With PET-OMat-S (machine-learned potential), we obtain for intermetallic MgAg2 [Immm, orthorhombic] (remark: doubtful) an isotropic shear modulus μ (Hill approximation) of 16.19 GPa, a Hill Young's modulus E_H of 45.13 GPa, a highest Gamma-point phonon wavenumber of the calculated cell of 238.0 cm-1, a relative energy E_rel (reference: Fd-3m structure) of -106.8 meV atom⁻¹, a Poisson's ratio (Hill) of 0.394 and a polycrystalline longitudinal sound velocity of 3.557 km s⁻¹.

Calculations on the potassium cadmium fluoride KCdF3 [Pm-3m, cubic] (on the lattice of KMnF3) with DFT-PBEsol yield an isotropic shear modulus μ (Hill approximation) of 26.75 GPa, a Hill Young's modulus E_H of 74.92 GPa, an elastic constant C11 of 240.7 GPa, an elastic constant C12 of 68.06 GPa, an elastic constant C44 of 8.78 GPa and a Poisson's ratio (Hill) of 0.401.

Calculations on the potassium phosphide KP2 [Fd-3m, cubic] with SevenNet-0 (machine-learned potential) yield an isotropic shear modulus μ (Hill approximation) of 26.68 GPa, a Hill Young's modulus E_H of 72.76 GPa, an elastic constant C11 of 123.7 GPa, an elastic constant C12 of 71.80 GPa, an elastic constant C44 of 27.17 GPa and a Poisson's ratio (Hill) of 0.364.

With MACE-MPA-0 (machine-learned potential), we obtain for CrMoN2 [P-3m1] an isotropic shear modulus μ (Hill approximation) of 191.5 GPa, a Hill Young's modulus E_H of 497.1 GPa, an elastic constant C11 of 628.1 GPa, an elastic constant C12 of 268.4 GPa, an elastic constant C13 of 291.7 GPa and an elastic constant C33 of 755.3 GPa.

Calculations on ordered AlAs0.5Sb0.5 [R3m, rhombohedral] with DFT-r2SCAN yield an isotropic shear modulus μ (Hill approximation) of 37.40 GPa, a Hill Young's modulus E_H of 93.84 GPa, an elastic constant C11 of 118.9 GPa, an elastic constant C12 of 37.62 GPa and an elastic constant C13 of 32.38 GPa.

With DFT-PBE, we obtain for In2PSb [P-4m2] (remark: doubtful) an isotropic shear modulus μ (Hill approximation) of 22.09 GPa, a Hill Young's modulus E_H of 57.09 GPa, an elastic constant C11 of 76.85 GPa, an elastic constant C12 of 25.39 GPa, an elastic constant C13 of 34.70 GPa and an elastic constant C33 of 68.07 GPa.

With DFT (LDA), we obtain for rock-salt PbS an isotropic shear modulus μ (Hill approximation) of 34.45 GPa, a Hill Young's modulus E_H of 87.63 GPa, an elastic constant C11 of 163.5 GPa, an elastic constant C12 of 14.20 GPa, an elastic constant C44 of 19.31 GPa and a Poisson's ratio (Hill) of 0.272. Measurements on PbS (Fm-3m) find a shear modulus of 27.9 GPa (isotropic average of measured elastic constants), a Young's modulus of 84 GPa (cubic, 293 K, polycrystal average from single-crystal data), a C11 of 127 GPa (galena, single crystal, 298 K), a C12 of 29.8 GPa (galena, single crystal, 298 K), a C44 of 23 GPa (300 K) and a Poisson's ratio of 0.276 (isotropic average of measured elastic constants).

With MACE-MPA-0 (machine-learned potential), we obtain for the gallium aluminum tin oxide Ga2Al2SnO8 [C2/m, monoclinic] an isotropic shear modulus μ (Hill approximation) of 71.77 GPa, a Hill Young's modulus E_H of 186.2 GPa, a Poisson's ratio (Hill) of 0.297, a polycrystalline longitudinal sound velocity of 7.150 km s⁻¹, a polycrystalline transverse sound velocity of 3.842 km s⁻¹ and an elastic Debye temperature θ_D of 564.8 K.

With PET-OMat-S (machine-learned potential), we obtain for Fe3CoPdAu [Amm2] an isotropic shear modulus μ (Hill approximation) of 66.01 GPa and a Hill Young's modulus E_H of 168.9 GPa.

Calculations on the scandium indium aluminum nitride Sc2InAl2N5 [R-3m, rhombohedral] with PET-MAD-S 1.6 (machine-learned potential) yield an isotropic shear modulus μ (Hill approximation) of 151.9 GPa, a Hill Young's modulus E_H of 370.9 GPa, an elastic constant C11 of 439.7 GPa, an elastic constant C12 of 130.3 GPa, an elastic constant C13 of 89.29 GPa and an elastic constant C33 of 491.9 GPa.

With DFT-PBEsol, we obtain for β-HgS [F-43m, cubic] an isotropic shear modulus μ (Hill approximation) of 15.88 GPa, a Hill Young's modulus E_H of 43.79 GPa, an elastic constant C11 of 71.13 GPa, an elastic constant C12 of 54.69 GPa, an elastic constant C44 of 24.63 GPa and a Poisson's ratio (Hill) of 0.379. Experiment gives it a C11 of 81.3 GPa (cubic), a C12 of 62.2 GPa (cubic) and a C44 of 26.4 GPa (cubic).

With SevenNet-l3i5 (machine-learned potential), we obtain for the lithium copper zirconium sulfide LiCuZr4S8 [F-43m, cubic] an isotropic shear modulus μ (Hill approximation) of 18.68 GPa, a Hill Young's modulus E_H of 51.72 GPa, an elastic constant C11 of 94.62 GPa, an elastic constant C12 of 64.37 GPa and an elastic constant C44 of 21.52 GPa.

With DFT-PBEsol, we obtain for the scandium copper gallium oxide ScCu2GaO4 [C2/m, monoclinic] an isotropic shear modulus μ (Hill approximation) of 49.54 GPa, a Hill Young's modulus E_H of 134.2 GPa, a Poisson's ratio (Hill) of 0.354, a polycrystalline longitudinal sound velocity of 6.395 km s⁻¹ and a polycrystalline transverse sound velocity of 3.037 km s⁻¹.

Calculations on the strontium titanium niobium oxide Sr2TiNbO6 [P4/mmm, tetragonal] with MACE-MPA-0 (machine-learned potential) yield an isotropic shear modulus μ (Hill approximation) of 90.18 GPa, a Hill Young's modulus E_H of 230.5 GPa, an elastic constant C11 of 331.1 GPa, an elastic constant C12 of 92.77 GPa, an elastic constant C13 of 97.54 GPa and an elastic constant C33 of 318.8 GPa.

With MACE-MPA-0 (machine-learned potential), we obtain for intermetallic CoPd2Mn [Cm, monoclinic] an isotropic shear modulus μ (Hill approximation) of 53.49 GPa, a Hill Young's modulus E_H of 142.0 GPa, a Poisson's ratio (Hill) of 0.327, a polycrystalline longitudinal sound velocity of 4.682 km s⁻¹, a polycrystalline transverse sound velocity of 2.372 km s⁻¹ and an elastic Debye temperature θ_D of 326.4 K.

With DFT-PBEsol, we obtain for HfOS [P213] an isotropic shear modulus μ (Hill approximation) of 61.76 GPa, a Hill Young's modulus E_H of 163.5 GPa, an elastic constant C11 of 232.6 GPa, an elastic constant C12 of 115.1 GPa and an elastic constant C44 of 63.87 GPa.

Calculations on In2AlNAs2 [I-4m2, tetragonal] with PET-MAD-S 1.6 (machine-learned potential) yield an isotropic shear modulus μ (Hill approximation) of 36.50 GPa, a Hill Young's modulus E_H of 94.92 GPa, an elastic constant C11 of 141.8 GPa, an elastic constant C12 of 35.43 GPa, an elastic constant C13 of 62.20 GPa and an elastic constant C33 of 110.2 GPa.

With PET-OMat-S (machine-learned potential), we obtain for the gallium aluminum arsenide Ga2AlAs3 [Imm2, orthorhombic] an isotropic shear modulus μ (Hill approximation) of 39.20 GPa and a Hill Young's modulus E_H of 97.08 GPa.

With DFT-PBEsol, we obtain for wurtzite AlN [P63mc] an isotropic shear modulus μ (Hill approximation) of 119.8 GPa, a Hill Young's modulus E_H of 300.1 GPa, a total energy with respect to the NaCl-type structure of -103.6 meV atom⁻¹, a Poisson's ratio (Hill) of 0.253 and a Vickers hardness (empirical model) of 18.09 GPa. When it is measured, the shear modulus is 130 GPa (polycrystal, ultrasonic), the Young's modulus is 350 GPa (typical value), the Poisson's ratio is 0.24 (ceramic) and the Knoop hardness is 12.06 GPa (100 g load).

Calculations on SnSiO4 [F-43m] with DFT-PBE yield an isotropic shear modulus μ (Hill approximation) of 22.55 GPa, a Hill Young's modulus E_H of 62.73 GPa, an elastic constant C11 of 110.6 GPa, an elastic constant C12 of 88.58 GPa and an elastic constant C44 of 36.30 GPa.

Calculations on Ni3Cu3Sn2 [Amm2] with MACE-MPA-0 (machine-learned potential) yield an isotropic shear modulus μ (Hill approximation) of 49.15 GPa, a Hill Young's modulus E_H of 131.0 GPa, a Poisson's ratio (Hill) of 0.333, a polycrystalline longitudinal sound velocity of 4.620 km s⁻¹, a polycrystalline transverse sound velocity of 2.312 km s⁻¹ and an elastic Debye temperature θ_D of 323.2 K.

Calculations on zinc-blende Si0.5Sn0.5 with GFN1-xTB (tight binding) yield an isotropic shear modulus μ (Hill approximation) of 23.60 GPa, a Hill Young's modulus E_H of 63.05 GPa, an elastic constant C11 of 85.35 GPa, an elastic constant C12 of 53.26 GPa, an elastic constant C44 of 30.56 GPa and a Poisson's ratio (Hill) of 0.336.

With MACE-MPA-0+D3(BJ) (machine-learned potential), we obtain for Sc2HfSiO7 [Cm, monoclinic] an isotropic shear modulus μ (Hill approximation) of 42.92 GPa, a Hill Young's modulus E_H of 115.2 GPa, a Poisson's ratio (Hill) of 0.341, a polycrystalline longitudinal sound velocity of 6.150 km s⁻¹, a polycrystalline transverse sound velocity of 3.018 km s⁻¹ and an elastic Debye temperature θ_D of 428.2 K.

Calculations on the silver copper gallium oxide AgCuGa2O4 [P-6m2, hexagonal] with MACE-MPA-0 (machine-learned potential) yield an isotropic shear modulus μ (Hill approximation) of 52.51 GPa, a Hill Young's modulus E_H of 139.3 GPa, an elastic constant C11 of 203.9 GPa, an elastic constant C12 of 75.06 GPa, an elastic constant C13 of 74.81 GPa and an elastic constant C33 of 394.7 GPa.

With DFT-PBEsol, we obtain for HfSi7C8 [Pm, monoclinic] an isotropic shear modulus μ (Hill approximation) of 125.7 GPa, a Hill Young's modulus E_H of 313.4 GPa, a Poisson's ratio (Hill) of 0.247, a polycrystalline longitudinal sound velocity of 9.159 km s⁻¹ and a polycrystalline transverse sound velocity of 5.309 km s⁻¹.

Calculations on GeO [Fm-3m, cubic] with DFT-PBEsol yield an isotropic shear modulus μ (Hill approximation) of 33.95 GPa, a Hill Young's modulus E_H of 93.45 GPa, a Poisson's ratio (Hill) of 0.377, a polycrystalline longitudinal sound velocity of 5.495 km s⁻¹, a polycrystalline transverse sound velocity of 2.446 km s⁻¹ and an elastic Debye temperature θ_D of 349.7 K.

With DFT-PBEsol, we obtain for Al2NP [P3m1, trigonal] (remark: doubtful) an isotropic shear modulus μ (Hill approximation) of 55.08 GPa, a Hill Young's modulus E_H of 142.8 GPa, an elastic constant C11 of 183.9 GPa, an elastic constant C12 of 82.07 GPa, an elastic constant C13 of 69.41 GPa and an elastic constant C33 of 248.8 GPa.

Calculations on Ge9Si5 [R3m, rhombohedral] with MACE-MPA-0 (machine-learned potential) yield an isotropic shear modulus μ (Hill approximation) of 43.02 GPa, a Hill Young's modulus E_H of 108.5 GPa, an elastic constant C11 of 141.7 GPa, an elastic constant C12 of 47.12 GPa, an elastic constant C13 of 39.21 GPa and an elastic constant C33 of 146.8 GPa.

With MACE-MPA-0 (machine-learned potential), we obtain for the manganese iron germanide Mn3FeGe4 [R3, rhombohedral] an isotropic shear modulus μ (Hill approximation) of 71.38 GPa, a Hill Young's modulus E_H of 175.5 GPa, an elastic constant C11 of 203.5 GPa, an elastic constant C12 of 62.07 GPa, an elastic constant C13 of 59.13 GPa and an elastic constant C33 of 203.8 GPa.

Calculations on NiPtGeSi [Pm, monoclinic] with MACE-MPA-0 (machine-learned potential) yield an isotropic shear modulus μ (Hill approximation) of 59.43 GPa and a Hill Young's modulus E_H of 157.7 GPa.

Calculations on CdZnGe2O6 [R3, rhombohedral] with DFT-PBEsol yield an isotropic shear modulus μ (Hill approximation) of 51.57 GPa, a Hill Young's modulus E_H of 139.4 GPa, an elastic constant C11 of 322.5 GPa, an elastic constant C12 of 146.6 GPa and an elastic constant C13 of 82.36 GPa.

Calculations on CrFe2CoNi8 [P4/mmm] with MEAM (force field) yield an isotropic shear modulus μ (Hill approximation) of 84.32 GPa, a Hill Young's modulus E_H of 219.9 GPa, an elastic constant C11 of 266.2 GPa, an elastic constant C12 of 142.3 GPa, an elastic constant C13 of 149.9 GPa and an elastic constant C33 of 266.1 GPa.